DFT (PBE) gives Li2CdPd in Fm-3m a mean density of states in a window of roughly ±0.4 eV centred on E_F of 0.277 states/eV per atom.
r²SCAN+rVV10 predicts that B-site F (site 2 of 2) in ThCr2B6 in Immm (5.56% F substitution) has a mean density of states in a window of roughly ±0.4 eV centred on E_F of 0.427 states/eV per atom.
DFT (r2SCAN) predicts that Au-site Cu in pyrite-type gold diantimonide (on 1 of 8 sublattice sites) has a mean density of states in a window of roughly ±0.4 eV centred on E_F of 0.396 states/eV per atom.
DFT-LDA predicts that Sn3Ge7 in Cm has a mean density of states in a window of roughly ±0.4 eV centred on E_F of 0.115 states/eV per atom.
DFT (r2SCAN) gives a neutral vacant Mo site in C15 HfMo2 (cell size N_atoms = 24) a mean density of states in a window of roughly ±0.4 eV centred on E_F of 0.718 states/eV per atom.
r²SCAN+rVV10 gives MgSnSb2 in R3m a mean density of states in a window of roughly ±0.4 eV centred on E_F of 0.156 states/eV per atom.
DFT (PBEsol) predicts that neutral interstitial N in Mn5Si3-type pentatantalum trisilicide (cell size N_atoms = 32) has a mean density of states in a window of roughly ±0.4 eV centred on E_F of 0.484 states/eV per atom.
DFT (PBEsol) gives Pt substituting for Ni in Co3NiSi4 in R3 (1 in 4) a mean density of states in a window of roughly ±0.4 eV centred on E_F of 0.344 states/eV per atom.
DFT (r2SCAN) predicts that C-site P (site 1 of 3) in TiTa3C3 in R3m (8.33% P substitution) has a mean density of states in a window of roughly ±0.4 eV centred on E_F of 0.379 states/eV per atom.
DFT (PBEsol) gives Cr substituting for Fe in FeNiCu in P3m1 (1 in 9) (remark: doubtful) a mean density of states in a window of roughly ±0.4 eV centred on E_F of 0.889 states/eV per atom, a DOS spin polarization near E_F of -41.52 %, a total spin magnetic moment of the cell of 21.81 μB and a largest local magnetic moment (spin contribution) of 2.385 μB.
DFT (r2SCAN) predicts that MnCoSi in Pnma has a mean density of states in a window of roughly ±0.4 eV centred on E_F of 0.400 states/eV per atom, a DOS spin polarization near E_F of -34.39 % and a largest local magnetic moment (spin contribution) of 3.113 μB. When it is measured, the ordered moment is 2.2 μB (for Mn, roughly, in the non-collinear state).
DFT (r2SCAN) gives bcc iron in Im-3m a mean density of states in a window of roughly ±0.4 eV centred on E_F of 0.709 states/eV per atom, a DOS spin polarization near E_F of -55.54 % and a largest local magnetic moment (spin contribution) of 2.756 μB. As measured, Fe (Im-3m) has an ordered moment of 2.2 μB (for Fe, polarized neutron diffraction).